First-principles data

HfCo2Sn [P42/mmc], spins ferromagnetic; DFT-r2SCAN; calculated band gap: 0.0 eV
thallium arsenic selenide [R3m], +0.75% uniaxial strain along [1-100]; rev-vdW-DF2; volume: 30 Å³/atom [measured: unstrained Tl3AsSe3 (R3m): volume 28.50 Å³/atom (diffraction)]
potassium metaaluminate [Pbca], -0.8% biaxial strain in the (001) plane; DFT-PBEsol; static dielectric constant: 8
Zn2TiTe4 [I-42m]; PET-OMAD-S (machine-learned potential); formation enthalpy: -0.3 eV atom⁻¹
ScGa2 [P6/mmm]; RPA@r2SCAN; formation enthalpy: -0.6 eV atom⁻¹
beta-B2O3 [Cmc21]; rSCAN; calculated band gap: 9.3 eV [measured: B2O3 (amorphous): optical gap 7.2 eV (UV absorption edge)]
HfZrVS6 [Cm], spins ferromagnetic; BEEF-vdW; net spin moment: 0.1 Bohr magnetons per atom
W18O49 [P2/m], +1.5% biaxial strain in the (001) plane, other dimensions held; HSE12; electronic density of states near the Fermi level (within about 0.4 eV): 0.139 states/eV per atom; E(ε) − E(0): 10.48 meV/atom; average in-plane stress (σxx + σyy)/2 (tensile > 0): 8.412 GPa
Mn3Co4Ge [Cmmm]; DFT-r2SCAN; ρ: 8.478 g/cm3; average distance from each atom to its closest neighbor: 2.462 angstrom
GaAl2BN4 [Imm2]; mTASK; CBM effective mass: 0.30 m_0
CsKZn2P2 [P-3m1]; PET-OMat-S (machine-learned potential); incompressibility: 35 GPa
NiPt3Te4 [Fmmm], +3% biaxial strain in the (001) plane, other dimensions held; DFT-PBEsol; electronic density of states near the Fermi level (within about 0.2 eV): 0.195 states/eV per atom; E(ε) − E(0): 22.07 meV/atom; average in-plane stress (σxx + σyy)/2 (tensile > 0): 4.420 GPa